Computed values

hexagonal HgPb₅S₆ (space group P6̄m2) was studied in DFT-PBE (remark: doubtful: it includes the strain energy of another functional's geometry), where its E_f equals -0.4 eV/atom.
tetragonal SnZrPb₂O₆ (space group P4/mmm) was studied in WC (remark: doubtful: it includes the strain energy of another functional's geometry), where its E_f equals -2.1 eV/atom.
orthorhombic aluminum tantalate (AlTaO₄) (space group Cmc2₁) was studied in DFT-PBEsol, where its V/N equals 12 Å^3/atom. When AlTaO4 (C2/m) is measured, the volume is 11.73 Å³/atom (diffraction).
Within DFT-PBEsol, tetragonal hafnium oxide (+2% isotropic strain within the (110) plane) is found to have a V/N of 11 Å^3/atom. When unstrained HfO2 (P21/c) is measured, the volume is 11.53 Å³/atom (diffraction).
Within DFT (LDA), wurtzite ZnSe (space group P63mc) is found to have a V/N of 22 Å^3/atom. In the lab, it shows a volume of 22.39 Å³/atom (diffraction).
trigonal GeSi₃C₃Sn (space group P3m1) (under 6 GPa pressure) was studied in GFN1-xTB (tight binding), where its V/N equals 13 Å^3/atom.
Within DFT-r2SCAN, GeSi3O8 (space group Immm) (+3% biaxial strain in the (010) plane, other dimensions held) is found to have an average electron effective mass of 0.38 m0.
Within DFT-PBE, CsCl-type CuY is found to have a V/N of 21 Å^3/atom.
ZnY6Ag (space group P-6m2) was studied in PBE+SOC, where its V/N equals 27 Å^3/atom.
Within DFT-PBE, orthorhombic tantalum pentoxide (Ta₂O₅) (space group Pmmn) (-1.5% isotropic strain within the (010) plane) is found to have a calculated band-gap energy of 2.3 eV. In the lab, unstrained Ta2O5 (Amm2) shows a band gap of 4.0 eV (powder, diffuse reflectance).
Within DFT-PBE, monoclinic cobalt monogermanide (+4.5% isotropic strain within the (001) plane) is found to have a calculated band-gap energy of 0.0 eV. Experimentally, unstrained CoGe (P213) has a band gap of 0 eV (metallic, no gap).
Hg2BrI (space group I4mm) (+3% biaxial strain in the (110) plane, other dimensions held) was studied in DFT-PBEsol, where its lowest zone-centre optic mode frequency (negative when imaginary) equals 15.64 1/cm, its mean clamped-ion dielectric constant equals 7.197 and its isotropically averaged refractive index n(λ → ∞) equals 2.683.